Calculated properties

Q: What does PET-OMat-S (machine-learned potential) give for HfSnGe3SiN8 in Pm, monoclinic?
A: The mean atomic volume is 13.7 Å^3/atom.

Q: What does DFT (PBE) give for ordered W0.75Mo0.25 in R-3m, rhombohedral ((0001) in-plane biaxial strain of -1%)?
A: The mean atomic volume is 15.9 Å^3/atom.

Q: What does DFT-LDA give for MgCd4S3Se2 in Cm?
A: The mean atomic volume is 19.7 Å^3/atom.

Q: What does WC give for ordered Ba0.5Sr0.5O in R-3m, rhombohedral ((0001) in-plane biaxial strain of -3%)?
A: The mean atomic volume is 18.0 Å^3/atom.

Q: What does DFT (PBEsol) give for HfZrSi2O8 in I-4m2 (-0.8% uniaxial strain along [100])?
A: The mean atomic volume is 10.8 Å^3/atom.

Q: What does DFT (PBE) give for perovskite TlMnF3 (uniaxial strain ε = +2.25% along [001])?
A: The mean atomic volume is 16.1 Å^3/atom.

Task: estimate the DFT-LDA result for Sn3PO4F3 in R3, rhombohedral ((0001) in-plane biaxial strain of +1%).
Answer: mean atomic volume 16.2 Å^3/atom
As measured, unstrained Sn3PO4F3 (R3) has a volume of 17.34 Å³/atom (diffraction).

Q: What does PET-OMat-S (machine-learned potential) give for YPt5 in P6/mmm, hexagonal?
A: The mean atomic volume is 18.4 Å^3/atom.

Q: What does DFT (PBE) give for rock-salt SrTe?
A: The mean atomic volume is 37.7 Å^3/atom.

Q: What does DFT-LDA give for cubic SrTiO3 in Pm-3m (+2% uniaxial strain along [110])?
A: The mean atomic volume is 11.6 Å^3/atom.
When unstrained SrTiO3 (Pm-3m) is measured, the volume is 11.85 Å³/atom (diffraction).

Task: estimate the DFT-LDA result for HgMnTe2 in P-4m2, tetragonal ((001) in-plane biaxial strain of -0.75%).
Answer: mean atomic volume 30.8 Å^3/atom

Task: estimate the DFT (PBEsol) result for NaVS2 in C2/m, monoclinic ((001) in-plane biaxial strain of +4.5%).
Answer: mean atomic volume 17.9 Å^3/atom
In the lab, unstrained NaVS2 (R3m) shows a volume of 16.98 Å³/atom (diffraction).

Task: estimate the PET-OMat-S (machine-learned potential) result for TiMo6Al in Pm-3 (+1.5% uniaxial strain along [111]).
Answer: mean atomic volume 15.8 Å^3/atom

Q: What does GFN1-xTB (tight binding) give for In2Ga3AlP6 in Cm, monoclinic?
A: The mean atomic volume is 23.3 Å^3/atom.

Q: What does MACE-MPA-0 (machine-learned potential) give for Sr3NbTi2O9 in P4/mmm?
A: The mean atomic volume is 12.8 Å^3/atom.

Task: estimate the DFT-LDA result for Bi2O2Se in I4/mmm.
Answer: mean atomic volume 18.1 Å^3/atom
Experiment gives it a volume of 18.49 Å³/atom (diffraction).